Simulation summary

Crystal	Space group	System	observed	Method	Remark	Result
(110) intermetallic FeAl surface	Pm-3m	8.3 Å film	-	GGA-PBEsol	-	mean distance to the nearest neighbour 2.473 Å; distance between the film's outermost nuclei 6.520 Å; shortest distance between two atoms 2.456 Å
palladium nickel silicide PdNiSi2	Pmn21	-	-	GGA-PBE	-	density of states within about 0.2 eV of the Fermi level 0.293 states/eV per atom
Hf6S10TeSe	-	2D sheet	-	HSE	doubtful: it includes the strain energy of another functional's geometry	energy of mixing from Hf3S5Se and Hf3S5Te as such sheets -1.040 meV/atom
tungsten molybdenum selenide WMoSe4	Pmma	2D sheet, 2 layers	-	DFT-LDA	doubtful	electron effective mass 0.70 m_e
C15b CaMgNi4	-	-	-	rSCAN	-	density of states within about 0.4 eV of the Fermi level 0.861 states/eV per atom
antifluorite Na2S	Fm-3m	-	-	r²SCAN	-	calculated smallest direct gap 3.070 eV
vanadium iron boride VFeB2	Amm2	(010) slab, 9.0 Å film	-	SevenNet-0 (machine-learned potential)	-	surface energy 2.85 J/m2
lithium niobium sulfide LiNbS3	R3c	(11-20) slab, 6.3 Å film	-	HSE06@PBE	-	ionization potential 6.66 eV
In	I-43d	(001) surface, 3.9 Å film	bulk In (I4/mmm): band gap 0 eV (a metal, no gap)	DFT-LDA	-	calculated band gap 0.00 eV
gallium aluminum indium nitride GaAlInN3	P3m1	carbon-on-nitrogen substitution (CN) (next to 3 Ga and 3 In), 8.33% C	-	GGA-PBEsol	doubtful	net spin moment of the cell 0.247 μB; largest spin moment on one atom 0.062 μB
tungsten titanium carbide WTiC2	P-6m2	(11-20) slab, 7.2 Å film	-	RPBE	doubtful: it includes the strain energy of another functional's geometry	surface energy 2.00 J/m2
Sb2Se2Te	R-3m	2D sheet, 2 layers	-	r2SCAN+D3(BJ)	-	mean distance to the nearest neighbour 2.871 Å; height between the outermost atoms 16.97 Å; mean spacing of the layers 9.848 Å
indium gallium selenide In3GaSe4	Pm	2D sheet, 2 layers	-	optB88-vdW	doubtful	ionization potential 5.83 eV
Sr5Al9	R-3m	-	volume 25.47 Å³/atom (diffraction)	PET-MAD-S 1.6 (machine-learned potential)	-	volume 25.2 Å³/atom
HfPt2S5Te	Cm	-	-	PBE+D3(BJ)	doubtful	density of states within about 0.4 eV of the Fermi level 0.186 states/eV per atom
mercury zinc telluride HgZnTe2	R3m	(11-20) slab, 4.4 Å film	-	PBE+D3(BJ)	-	electron affinity 3.44 eV